Q: What does r²SCAN+rVV10+SOC give for tetragonal Rb$_2$SnCl$_4$Br$_2$ in I4/mmm?
A: The calculated band gap E$_g$ is 2.30 eV.

Task: estimate the HSE06 result for rutile tin dioxide in P4$_2$/mnm (+3.6% shear deformation between [001] and [110]).
Answer: calculated band gap E$_g$ 2.91 eV
Measurements on unstrained SnO2 (rutile, P42/mnm) find a band gap of 3.8 eV (powder, UV-vis-NIR diffuse reflectance).

Task: estimate the HISS result for trigonal CaMn$_2$As$_2$ in P$\bar{3}$m1 (under biaxial strain of +3% in the (0001) plane) (remark: not the ground state; doubtful).
Answer: calculated band gap E$_g$ 0.68 eV

Q: What does r²SCAN+rVV10 give for tetragonal beryllium acetylide in P4$_2$/mnm?
A: The calculated band gap E$_g$ is 1.87 eV.

Q: What does HSE06 give for orthorhombic GaAlB$_2$N$_4$ in Amm2 (under biaxial strain of -0.8% in the (001) plane)?
A: The calculated band gap E$_g$ is 4.34 eV.

Q: What does HSE06 give for rhombohedral KScSeTe in R3m?
A: The calculated band gap E$_g$ is 1.70 eV.

Q: What does HSE06 give for monoclinic NaAlSe$_2$ in C2/c (under biaxial strain of +0.8% in the (001) plane)?
A: The calculated band gap E$_g$ is 3.59 eV.

Q: What does DD-r²SCANH+SOC give for rhombohedral Bi$_3$GaSe$_6$ in R3m (in the unit cell of Bi$_3$InSe$_6$) (remark: doubtful: the k-points may have missed a band edge, or a crossing of bands)?
A: The calculated band gap E$_g$ is 0.43 eV.

Task: estimate the HSE06 result for hexagonal sodium carbonate in P6$_3$/mcm.
Answer: calculated band gap E$_g$ 6.30 eV

Q: What does GW (G₀W₀@HSE06) give for tetragonal InGa$_4$P$_5$ in I$\bar{4}$m2?
A: The calculated band gap E$_g$ is 2.18 eV.

Q: What does LDA give for TaNb5N6 in P-6m2?
A: The calculated band gap E$_g$ is 0.00 eV.

Q: What does HSE06 give for InAl5Sb6 in C222?
A: The calculated band gap E$_g$ is 1.68 eV.